{"formula": "ordered Sc0.25In0.25Al0.5N", "sg": "No. 82", "case": "-2.4% uniaxial deformation along [001]", "xc": "GGA-PBE", "calculated bandgap [eV]": 2.64}
{"formula": "Na2S", "sg": "No. 194", "xc": "GGA-PBEsol", "average electronic part of the relative permittivity": 4.214}
{"formula": "PbV2O6", "sg": "C2/m", "case": "+0.5% biaxial strain in the (001) plane", "xc": "HSE06", "calculated smallest valence-to-conduction band gap at the same k-point [eV]": 3.331, "lab value": "unstrained PbV2O6 (Pnma): band gap = 2.6 eV"}
{"formula": "Ta2TiC3", "sg": "No. 164", "xc": "r²SCAN", "remark": "doubtful: the average over energy may be far from the value at the Fermi level itself, and can even change the other way", "electronic DOS in a window of about ±0.2 eV centered on the Fermi energy [states/eV per atom]": 0.306}
{"formula": "ordered AlSb0.75P0.25", "sg": "No. 38", "case": "Ima2-ordered", "xc": "SevenNet-0 (machine-learned potential)", "ΔH_f [eV atom⁻¹]": -0.24}
{"formula": "Rb4PCl", "sg": "No. 187", "case": "at a pressure of 1 GPa", "xc": "GGA-PBEsol", "relative volume change [%]": -6.793}
{"formula": "ScPb2NbO6", "sg": "No. 38", "xc": "HSE06", "calculated smallest valence-to-conduction band gap at the same k-point [eV]": 3.855, "lab value": "ScPb2NbO6 (alloy, Pm-3m): band gap = 3.2 eV (optical absorption edge)"}
{"formula": "Li3In", "sg": "No. 139", "xc": "GGA-PBEsol", "volume [Å³ per atom]": 17.9}
{"formula": "MnCoPdNi", "sg": "No. 47", "case": "biaxially strained by +1% in the (001) plane", "xc": "LDA", "remark": "doubtful", "⟨v_F⟩ [10⁵ m/s]": 2.229}
{"formula": "L12 Au3Pd", "xc": "PET-OMAD-S (machine-learned potential)", "volume [Å³ per atom]": 16.3}
{"formula": "ordered Sn0.25Si1.25Ge0.5C", "sg": "No. 156", "case": "under uniaxial strain of +2.4% in the [1-100] direction, other dimensions fixed", "xc": "LDA", "electronic DOS in a window of about ±0.4 eV centered on the Fermi energy [states/eV per atom]": 0.153}
{"formula": "Nb5N6", "sg": "No. 193", "case": "biaxially strained by -1.5% in the (11-20) plane", "xc": "LDA", "relative change in the (11-20) interplanar spacing [%]": 1.061}
{"formula": "Ti2CN", "sg": "No. 123", "case": "biaxially strained by +1% in the (100) plane", "xc": "PET-OMat-S (machine-learned potential)", "energy difference ΔE with respect to the unstrained lattice [meV/atom]": 3.227, "average of the two in-plane principal stresses (tension taken as positive) [GPa]": 5.205}
{"formula": "ScGaO3", "sg": "No. 194", "xc": "GGA-PBEsol", "calculated bandgap [eV]": 2.83}
{"formula": "cubic SrTiO3", "sg": "Pm-3m", "case": "+1.5% biaxial strain in the (001) plane, other dimensions held", "xc": "PET-OMAD-S (machine-learned potential)", "energy difference ΔE with respect to the unstrained lattice [meV/atom]": 6.690, "average of the two in-plane principal stresses (tension taken as positive) [GPa]": 5.857}
{"formula": "Y3BiO4Se2", "sg": "No. 38", "case": "biaxially strained by +0.5% in the (010) plane", "xc": "PBE0@PBE", "remark": "doubtful: the k-points may have missed a band edge, or a crossing of bands", "calculated bandgap [eV]": 3.30}
{"formula": "TiMoN2", "sg": "P-6m2", "case": "at 9 GPa", "xc": "GGA-PBEsol", "volume [Å³ per atom]": 9.5}
{"formula": "ordered Ni3Ga0.5Al0.5", "sg": "No. 123", "case": "at a pressure of 1.5 GPa", "xc": "GGA-PBEsol", "a [Å]": 3.515, "unit cell dimension c [Å]": 7.034, "volumetric mass density [g/cc]": 8.578, "mean nearest-neighbor separation [Å]": 2.484}
{"formula": "Fe3Ni5Pt8", "sg": "No. 38", "xc": "r²SCAN", "net spin moment [μB/atom]": 1.05}
{"formula": "PtPdSi2", "sg": "No. 31", "case": "at a pressure of 12 GPa", "xc": "r²SCAN", "volume [Å³ per atom]": 14.1}
{"formula": "Rh3Pb2Se2", "sg": "R-3m", "xc": "MACE-MPA-0 (machine-learned potential)", "volume [Å³ per atom]": 20.6}
{"formula": "ferruccite (NaBF4)", "sg": "No. 63", "case": "under +3.6% shear between [010] and [001]", "xc": "GGA-PBEsol", "energy difference ΔE with respect to the unstrained lattice [meV/atom]": 0.680, "τ [GPa]": 0.487}
{"formula": "ordered ZnS0.25Se0.5Te0.25", "sg": "No. 156", "case": "biaxially strained by +1.6% in the (0001) plane", "xc": "Stillinger-Weber (force field)", "energy difference ΔE with respect to the unstrained lattice [meV/atom]": 6.429, "average of the two in-plane principal stresses (tension taken as positive) [GPa]": 2.658}
{"formula": "TaAs", "sg": "I41md", "xc": "MACE-MPA-0 (machine-learned potential)", "G_VRH [GPa]": 130.3, "VRH-averaged elastic modulus E [GPa]": 321.1, "C11 [GPa]": 377.7, "C12 [GPa]": 153.7, "C13 [GPa]": 121.7, "C33 [GPa]": 276.5}